LaKSeTe (R3m), on the lattice of LaTlSeTe by DSH → theoretical E_gap 2.9 eV
Bi3SbTe3 (P21/m) by ωB97X → theoretical E_gap 4.2 eV
KAu2PO4 (I-42m) by DFT-HSE06 (remark: doubtful) → theoretical E_gap 0.6 eV
HfGeN2O (Cc), biaxial ε_∥ = -1.5%, (001) plane by DFT-r2SCAN → theoretical E_gap 3.9 eV
C50H60N4S2 (P-1) by HSE06+D3(BJ) → theoretical E_gap 1.0 eV
RbLaO2 (R-3m) by rMGGAC → theoretical E_gap 4.0 eV
C9H7As3 (P-1), pressurized to 4 GPa by CAM-B3LYP → theoretical E_gap 3.4 eV
Ca3Sc2O6 (I4/mmm) by DFT-HSE06 → theoretical E_gap 4.4 eV
Pd5TlSb (P4/mmm) by DFT-HSE06 → theoretical E_gap 0.0 eV
TiRuCoAl (Pmmm) by DFT-HSE06 (remark: doubtful) → theoretical E_gap 0.3 eV
zircon-type ZrSiO4 by DFT-HSE06 → theoretical E_gap 6.5 eV [experimental value: band gap 7.1 eV (estimate from synchrotron-excited luminescence spectra)]
Pt2Ag3 (I4/mmm) by DFT-r2SCAN → theoretical E_gap 0.0 eV
Cd4Ag4Bi3Sb (I4mm) by HISS → theoretical E_gap 0.0 eV
Re3S4Te2 (P3m1) by DFT (LDA) → theoretical E_gap 0.0 eV
Hf3WCo2Ge3 (Amm2) by HLE17 → theoretical E_gap 0.0 eV
Fe2Sb3 (R-3c), biaxial ε_∥ = +1.5%, (0001) plane by DFT-HSE06 → theoretical E_gap 0.0 eV
YCrRh6 (P4/mmm) by HSE12s → theoretical E_gap 0.0 eV
B5NPSb3 (Cm) by DFT-HSE06 → theoretical E_gap 0.0 eV
Zn4SeTe3 (Cmmm) by DFT-HSE06 → theoretical E_gap 0.0 eV
WRu3CoSi5 (P4mm), biaxial ε_∥ = +1.2%, (001) plane by DFT-HSE06 → theoretical E_gap 0.0 eV
CaCu4P2 (P42/mnm) by DFT-HSE06 → theoretical E_gap 0.0 eV
As2S3 (P-1) by HSE06+D3 → theoretical E_gap 2.8 eV [experimental value: As2S3 (amorphous): optical gap 2.32 eV (Tauc plot)]
WNi2 (C2/m) by r2SCAN+rVV10 → theoretical E_gap 0.0 eV
Sn3Zr2SSe9 (P3m1) by DFT-HSE06 → theoretical E_gap 0.9 eV
YSO (Cm) by B1WC → theoretical E_gap 3.6 eV
Be4CdTe5 (I-4m2) by DFT-HSE06 → theoretical E_gap 2.5 eV
high-temperature hexagonal barium aluminate, (0001) biaxial strain, ε_∥ = +2.4%, ε_⊥ = 0 by DFT (LDA) → theoretical E_gap 3.6 eV [experimental value: unstrained BaAl2O4 (P63): band gap 5.8 eV (approximate)]
ZrMoCN (R3m), at 12 GPa by rSCAN → theoretical E_gap 0.0 eV
In2TiF6 (C2/m) by OFR2 → theoretical E_gap 1.4 eV
CaAuBi (P63/mmc) by BEEF-vdW → theoretical E_gap 0.0 eV
tetragonal SrCuO2, -1.5% [001] uniaxial strain by DFT-HSE06 → theoretical E_gap 0.0 eV [experimental value: unstrained SrCuO2 (phase not stated): optical gap 1.8 eV (charge-transfer gap)]
CuTe5 (Cmmm) by DFT-r2SCAN → theoretical E_gap 0.0 eV